DFT (PBEsol) run on Sb2SSeTe, point defect Ge_Sb (site 4 of 6) in a sheet, substitution level 1/18 (remark: doubtful) finished: work function φ = 5.44 eV
r2SCAN+SOC run on Y2MgSe3 (space group I4/mmm), (0 0 1) surface, thickness t = 8.6 Å finished: work function φ = 2.10 eV
r2SCAN meta-GGA run on GdPtP, (11-20) film, about 10 Å thick, with Y for the outermost Gd finished: work function φ = 4.03 eV
r2SCAN meta-GGA run on Ta2S3, slab cut parallel to the (110) plane, about 11 Å thick, with molybdenum in place of the outermost tantalum finished: work function φ = 3.60 eV
DFT (PBEsol) run on TaWMo2 (space group Immm), (010) surface, 11.2 Å film finished: work function φ = 4.71 eV
DFT-LDA run on FeSi2 (space group P4/mmm), (110) surface, 9.5 Å film finished: work function φ = 5.11 eV; vs lab value: FeSi2 (Cmce): work function = 4.7 eV (film, ultraviolet photoelectron spectroscopy)
HSE06 hybrid DFT run on Ti6C5, slab cut parallel to the (110) plane, with a thickness of about 9 Å finished: work function φ = 2.59 eV
r2SCAN meta-GGA run on Sn2ZnBeAs4 (space group I-42m), (1 0 0) surface, thickness t = 5.8 Å finished: work function φ = 4.66 eV
HSE12s run on NiTi (space group P21/m), (001) surface, 4.6 Å film finished: work function φ = 3.95 eV
vdW-DF run on AuPd2La (space group Pmma), (0 0 1) surface, thickness t = 6.8 Å finished: work function φ = 3.38 eV
r2SCAN meta-GGA run on TiTaIr2 (space group P4/mmm), (110) surface, 10.2 Å film finished: work function φ = 4.54 eV
DFT (PBEsol) run on YScCr2O8 (space group I-4m2), (100) surface, 6.9 Å film finished: work function φ = 5.03 eV
DFT (PBEsol) run on W3V4Ti2 (space group P-3m1), (0001) surface, thickness t = 8.0 Å finished: work function φ = 4.30 eV
r2SCAN meta-GGA run on WRh3 (space group I4/mmm), (100) surface, 9.5 Å film finished: work function φ = 4.85 eV
HSE03 run on Sc2Ge (space group P4/nmm), (1 0 1) surface, thickness t = 10.6 Å finished: work function φ = 2.50 eV
r2SCAN meta-GGA run on CoAsS (cobalt sulfarsenide) (space group Pmn21), (0 1 0) surface, thickness t = 4.5 Å (remark: doubtful) finished: work function φ = 4.73 eV
HSE06 hybrid DFT run on Au3GaSn (space group P21/m), (010) surface, 8.4 Å film finished: work function φ = 4.63 eV
r2SCAN meta-GGA run on ScTi2Zn6 (space group P6/mmm), (10-10) surface, 12.7 Å film finished: work function φ = 4.63 eV
r2SCAN meta-GGA run on V4AuCuC2 (space group P-6m2), (11-20) surface, 5.8 Å film finished: work function φ = 4.05 eV
DFT (PBEsol) run on TiTa2Nb2 (space group C2/m), (100) surface, 20.0 Å film finished: work function φ = 3.95 eV
DFT-LDA run on Sn4Zn2Sr3, slab cut parallel to the (110) plane, slab thickness of about 9 Å, surface indexed in the ordered cell finished: work function φ = 2.96 eV
vdW-DF2 run on ReFeCa2O6 (space group P21/c), (0 1 0) surface, thickness t = 11.1 Å (remark: doubtful) finished: work function φ = 4.74 eV
v2-sregTM run on Pd3S (space group Cmcm), (1 0 0) surface, thickness t = 3.7 Å finished: work function φ = 4.37 eV
r2SCAN meta-GGA run on SnCuBa (space group P4/nmm), (1 0 0) surface, thickness t = 4.7 Å finished: work function φ = 2.57 eV
DFT-LDA run on HfTe (space group P-6m2), (11-20) surface, thickness t = 9.2 Å finished: work function φ = 3.83 eV
DFT (PBEsol) run on Ga3NAsSb (space group Imm2), (0 1 0) surface, thickness t = 9.8 Å finished: work function φ = 3.94 eV
GAM run on TiAl8 (space group I4/mmm), (001) surface, 5.8 Å film finished: work function φ = 4.15 eV
r2SCAN meta-GGA run on Al5Ni4Ti (space group P4/mmm), (1 1 0) surface, thickness t = 8.0 Å finished: work function φ = 4.62 eV
DFT (PBEsol) run on Ca2AgIn (space group Fm-3m), (110) surface, 10.5 Å film finished: work function φ = 3.17 eV
HSE06 hybrid DFT run on Pd2CrO6 (space group C2/m), 2D slab, 3-layer (remark: doubtful) finished: work function φ = 8.51 eV
HSE06 hybrid DFT run on Pd8Si2P (space group C2/m), (1 1 0) surface, thickness t = 3.9 Å finished: work function φ = 4.60 eV
BEEF-vdW run on Bi2NiTi4 (space group I4/mcm), (1 0 1) surface, thickness t = 10.8 Å (remark: doubtful) finished: work function φ = 3.89 eV